Computed values

LiNaFrP (Pmn21) by DFT-r2SCAN -> computed electronic band gap 0.7 eV
Ca2HgI4 (R-3m) by DFT-HSE06 -> computed electronic band gap 3.9 eV
Bi2MgBa2 (Cmc21) by DFT-PBEsol -> computed electronic band gap 0.5 eV
U2Pd2Sn (P4/mbm) by DFT-r2SCAN -> computed electronic band gap 0.0 eV; vs lab value: band gap = 0 eV (a metal, no gap)
(001)-oriented AuPd3Fe surface (C2/c), 6.7 Å film by DFT-PBEsol -> computed electronic band gap 0.0 eV
V4Al5 (I4/mmm), (001) surface, 3.5 Å film by DFT (LDA) -> computed electronic band gap 0.0 eV
ordered Hf2NiAs0.5P0.5 (P-1) by DFT-HSE06 -> computed electronic band gap 0.0 eV
(100)-oriented PdLaSb2 surface (P4/nmm), 4.5 Å film by DFT-PBEsol -> computed electronic band gap 0.0 eV
(100)-oriented ordered Ge0.25Si0.75 surface (P-4m2), 13.6 Å film, hydrogen-capped by HSEsol -> computed electronic band gap 1.4 eV
Hf5Co4Pd (P4/mmm) by DFT-PBEsol -> computed electronic band gap 0.0 eV
Cu3Ba2O5 (Cmmm) by DFT (LDA) -> computed electronic band gap 0.0 eV
(10-10)-oriented AlZnNi4Zr2 surface (P-3m1), 3.5 Å film by DFT (LDA) -> computed electronic band gap 0.0 eV
Y3Si (Pnma), (010) surface, 4.5 Å film by DFT-HSE06 -> computed electronic band gap 0.0 eV
(11-20)-oriented EuCsS2 surface (R-3m), 4.1 Å film by DFT-r2SCAN -> computed electronic band gap 0.3 eV
(11-20)-oriented CrZnLa2O6 surface (R-3), 5.5 Å film by DFT-HSE06 -> computed electronic band gap 3.1 eV
YLuO4 (Cm) by DFT (LDA) -> computed electronic band gap 3.8 eV
BiInS2, (100)-oriented slab, about 12 Å thick (on the ordered crystal's own axes), with Te for the outermost S by DFT-HSE06 -> computed electronic band gap 0.0 eV
Sn3NiRu2Sc3, (10-10)-oriented slab, about 13 Å thick (on the ordered crystal's own axes), with Lu for the outermost Sc by DFT-r2SCAN -> computed electronic band gap 0.0 eV
AlRu2Ce2, (010)-oriented slab, about 10 Å thick, with La for the outermost Ce by DFT (LDA) -> computed electronic band gap 0.0 eV
BeGeN2, (110)-oriented slab, about 7 Å thick (on the ordered crystal's own axes), with Ca for the outermost Be by DFT-HSE06 -> computed electronic band gap 2.0 eV
(11-20)-oriented Al2CuNi3Hf2 surface (P3m1), 10.2 Å film by HSE12s -> computed electronic band gap 0.0 eV
AlMg2SbO6 (R3) by DD-r2SCANH -> computed electronic band gap 6.4 eV
(010)-oriented InCdAgSe3 surface (Cm), 6.4 Å film by DFT-HSE06 -> computed electronic band gap 2.0 eV
Pb5CdS6 (C2/m), (010) surface, 12.3 Å film by DFT (LDA) -> computed electronic band gap 1.2 eV